Computed values

silver pyrovanadate (Ag₄V₂O₇) (Pbca) by DFT (PBEsol) (remark: it relaxed far from the starting structure) -> formation energy -1.29 eV/atom
strontium magnesium fluoride (SrMgF₄) (P2₁) by rev-vdW-DF2 -> formation energy -3.87 eV/atom
Re2C (P63/mmc) by PBE+D3 -> formation energy -0.08 eV/atom
orthorhombic FeLuO₃ by RPBE (remark: in its own antiferromagnetic order) -> net magnetic moment 0.00 μB/atom; vs observed: saturation moment per atom 0.0108 μB (orthoferrite, in a saturating field, weak ferromagnetic moment of canted antiferromagnet)
ThSi2 (P6/mmm) by DFT (PBE) -> volume 20.5 Å³/atom; vs observed: volume 19.35 Å³/atom (diffraction)
PbVO2(SeO3)F (Pbca) by r2SCAN0 -> formation energy -1.84 eV/atom
rutile-type chromium dioxide by MS2 -> lattice constant a 4.394 Å, lattice constant c 2.925 Å; vs observed: a = 4.41 Å
ErPdBi (F-43m) by vdW-DF-cx -> isotropic shear modulus 42.0 GPa, isotropic Young's modulus 109 GPa, isotropic Poisson's ratio 0.302, elastic constant C11 145 GPa, elastic constant C12 65.5 GPa, elastic constant C13 65.5 GPa; vs observed: Young's modulus 110 GPa (half-Heusler, polycrystal, PEM)
trippkeite copper(II) metaarsenite by revPBE+D3 -> lattice constant a 8.630 Å, lattice constant c 5.607 Å; vs observed: a = 8.59, c = 5.57 Å (trippkeite, single crystal, X-ray diffraction)
SnCs₂P₂Se₆ (P2₁/c) by RPBE (remark: it relaxed far from the starting structure) -> formation energy -0.60 eV/atom
L21 FeCo₂Si by rev-vdW-DF2 -> net magnetic moment 1.34 μB/atom; vs observed: saturation moment per atom 1.492 μB (L2_1 Heusler, 5 K, SQUID magnetometry)
rock-salt europium telluride by r2SCAN+rVV10 -> TO phonon at Γ 116 cm⁻¹; vs observed: zone-centre TO phonon 102.3 cm⁻¹ (IR measurements)